Q: What does BEEF-vdW give for MoNb2 [P4/mmm, No. 123]?
A: The mean atomic volume is 17 Å³ per atom.

Task: estimate the r²SCAN result for HfNb2O7 [Pa-3, No. 205] (at 4 GPa).
Answer: mean atomic volume 17 Å³ per atom

Q: What does SOGGA give for Au6Pd [P4/mmm]?
A: The mean atomic volume is 18 Å³ per atom.

Task: estimate the PBEsol result for AgAl3Ba [I4mm, No. 107].
Answer: mean atomic volume 23 Å³ per atom

Task: estimate the r²SCAN+SOC result for half-Heusler PdSbY.
Answer: mean atomic volume 24 Å³ per atom

Task: estimate the r²SCAN result for Ca2Te3Zn [P-3m1, No. 164].
Answer: mean atomic volume 29 Å³ per atom

Task: estimate the PET-OMAD-S (machine-learned potential) result for In2SSiTe2 [Fmm2, No. 42] (remark: doubtful).
Answer: mean atomic volume 27 Å³ per atom

Task: estimate the SevenNet-0 (machine-learned potential) result for As2Co2La [Fmmm, No. 69].
Answer: mean atomic volume 17 Å³ per atom
Measurements on As2Co2La (I4/mmm) find a volume of 17.21 Å³/atom (298 K, diffraction).

Q: What does PBEsol give for BaO3Sr2 [Immm, No. 71]?
A: The mean atomic volume is 19 Å³ per atom.

Task: estimate the LDA result for HgO6Zn5 [C2/m, No. 12].
Answer: mean atomic volume 10 Å³ per atom

Q: What does LDA give for CaPbHfZrO6 [Cm]?
A: The mean atomic volume is 13 Å³ per atom.

Task: estimate the r²SCAN+rVV10+SOC result for AlIn2Mg [F222, No. 22].
Answer: mean atomic volume 22 Å³ per atom